First-principles data

At the GGA-PBEsol level, Ba2MgSn6 (P-3m1) (remark: doubtful) shows an electronic DOS in a window of about ±0.2 eV centered on the Fermi energy of 0.459 states/eV per atom.
According to GGA-PBEsol, the trigonal SrPt2CuSi2(10-10) surface (P-3m1) (7.2 Å film) has an electronic DOS in a window of about ±0.2 eV centered on the Fermi energy of 0.510 states/eV per atom.
According to r2SCAN meta-GGA, MgHoSn (I4/mmm) has an electronic DOS in a window of about ±0.2 eV centered on the Fermi energy of 1.388 states/eV per atom, a spin polarization near E_F of -77.18 % and a largest local spin magnetic moment μ_spin of 3.920 Bohr magnetons. As measured, it has an ordered moment of 9.86 μB (for Ho, 2 K, neutron powder diffraction).
At the HSE06 hybrid DFT level, tetragonal Hf2NbCN2 (I4mm) shows an electronic DOS in a window of about ±0.2 eV centered on the Fermi energy of 0.256 states/eV per atom.
According to HSE06 hybrid DFT, the tetragonal SrAg2Al2(100) surface (I4/mmm) (8.7 Å film) (remark: doubtful) has an electronic DOS in a window of about ±0.2 eV centered on the Fermi energy of 0.464 states/eV per atom.
According to r2SCAN meta-GGA, the (010) surface of Hf2Se3 (C2/c) (22.3 Å film) has an electronic DOS in a window of about ±0.2 eV centered on the Fermi energy of 0.477 states/eV per atom.
According to DFT-LDA, the trigonal Mo2CoNi2Si4(10-10) surface (P-3m1) (6.5 Å film) has an electronic DOS in a window of about ±0.2 eV centered on the Fermi energy of 0.715 states/eV per atom.
According to PBEsol+SOC, the trigonal EuCd2Sb2(0001) surface (P-3m1) (14.9 Å film) (remark: doubtful) has an electronic DOS in a window of about ±0.2 eV centered on the Fermi energy of 0.847 states/eV per atom.